Calculated properties

formula	space group	case	method	remark	result	expt.
InGe₂Te₃	Immm	-	PET-OMat-S (machine-learned potential)	-	Voigt–Reuss–Hill shear modulus 23.78 GPa; Hill Young's modulus E_H 61.44 GPa; Poisson's ratio ν_H in the Hill approximation 0.292; polycrystalline longitudinal sound velocity 3.598 km s⁻¹; polycrystalline shear wave velocity 1.950 km s⁻¹; Debye temperature Θ_D from the average sound velocity 212.2 K	-
ordered AlP₀.₂As₀.₆Sb₀.₂	Imm2	-	HSE	-	volume 23.6 Å³/atom	-
CaGa2Te4	Cccm	-	PET-OMat-S (machine-learned potential)	-	Voigt–Reuss–Hill shear modulus 12.87 GPa; Hill Young's modulus E_H 32.63 GPa; Poisson's ratio ν_H in the Hill approximation 0.267; polycrystalline longitudinal sound velocity 2.826 km s⁻¹; polycrystalline shear wave velocity 1.593 km s⁻¹; Debye temperature Θ_D from the average sound velocity 165.8 K	-
Ir3CuAl4	P2/m	-	LDA	doubtful: it includes the strain energy of another functional's geometry	formation energy from the elements -0.73 eV/atom	-
Na₂H₁₁PO₈	Pmn2₁	-	HSE06+D3(BJ)	-	computed minimum vertical band gap 7.258 eV	-
Mn₂PdNiSb₂	R3m	biaxially strained by -1% in the (0001) plane	GGA-PBEsol	-	cell parameter a 4.168 Å; lattice parameter c 21.02 Å; density ρ 8.167 g/cm3; ⟨d_NN⟩ 2.529 Å; d_min(Pd–first shell) 2.593 Å; longest Pd bond length in the first coordination shell 2.697 Å	-
cobalt disilicide	P6/mmm	-	RPA@r²SCAN	-	formation energy from the elements 0.50 eV/atom	CoSi2 (Fm-3m): formation enthalpy -24.6 kcal/mol (298 K)
Ag₂CuAl₅	Cmmm	biaxially strained by -1.5% in the (010) plane	GGA-PBEsol	-	DOS within ~0.2 eV of E_F 0.335 states/eV per atom; total energy per atom referenced to zero strain 5.028 meV per atom; average in-plane stress (tensile positive) -3.463 GPa	-
VMo₂O₈	P3̄m1	-	MACE-MPA-0 (machine-learned potential)	doubtful: it relaxed to a cell whose proportions differ from the given one's by over 8%; without LO-TO splitting	maximum zone-center phonon frequency (no LO-TO splitting) 964 1/cm	-
LiZrCoSi	F-43m	on the lattice of LiZrIrSi	r²SCAN	-	hole effective mass (harmonic mean over directions) 1.215 m_e; Voigt–Reuss–Hill shear modulus 55.29 GPa; Hill Young's modulus E_H 136.9 GPa; single-crystal elastic constant C11 160.2 GPa; single-crystal elastic constant C12 50.72 GPa	-
La2CdZnSb2O2	P-4m2	-	GGA-PBEsol	-	CBM effective mass 0.19 m_e	-
chrome carbide	P4/mbm	biaxially strained by +0.5% in the (110) plane	r²SCAN	-	volume 8.4 Å³/atom	unstrained Cr3C2 (Pnma): volume 9.02 Å³/atom (diffraction)
CsCoBr₃	P6₃/mmc	-	HSE	-	maximum site-projected spin moment 2.653 Bohr magnetons	-
Pb₂HgS₂Br₂	C2/m	-	r²SCAN+rVV10	-	Voigt–Reuss–Hill shear modulus 11.05 GPa; Hill Young's modulus E_H 28.93 GPa; Poisson's ratio ν_H in the Hill approximation 0.309; polycrystalline longitudinal sound velocity 2.448 km s⁻¹; polycrystalline shear wave velocity 1.287 km s⁻¹	-
W₄GaGeC₂	P6̄m2	-	MACE-MPA-0 (machine-learned potential)	without LO-TO splitting	maximum zone-center phonon frequency (no LO-TO splitting) 354 1/cm	-
CrCo	Pm-3m	-	HSE	doubtful	net magnetization 1.56 Bohr magnetons per atom	-
HfAu₄Ag	C2/m	-	r²SCAN	doubtful: it relaxed to a cell whose proportions differ from the given one's by over 8%; without LO-TO splitting	maximum zone-center phonon frequency (no LO-TO splitting) 151 1/cm	-
Cu2NbVO6	R3	-4.5% uniaxial strain along [0001]	r²SCAN	-	volume 10.3 Å³/atom	-
copper germanium telluride	Imm2	uniaxially strained by +0.5% along [001]	r²SCAN	-	DOS within ~0.2 eV of E_F 0.153 states/eV per atom	-
SmScSi	I4/mmm	biaxially strained by -1.2% in the (100) plane	SevenNet-l3i5 (machine-learned potential)	-	total energy per atom referenced to zero strain 2.097 meV per atom; average in-plane stress (tensile positive) -1.191 GPa	-
nickel germanide	P2₁3	-	GGA-PBEsol	-	bulk modulus B 156 GPa	-
PbGeSi	P3̄m1	-	HSE	-	formation energy from the elements 0.20 eV/atom	-
HfMoN₂	P6̄m2	under biaxial strain of -2.25% in the (101̄0) plane, other dimensions fixed	GGA-PBEsol	-	DOS within ~0.2 eV of E_F 0.348 states/eV per atom; total energy per atom referenced to zero strain 27.02 meV per atom; average in-plane stress (tensile positive) -18.13 GPa	-
Hf2NbMn3	R-3m	-	r²SCAN	-	bulk modulus B 121 GPa	-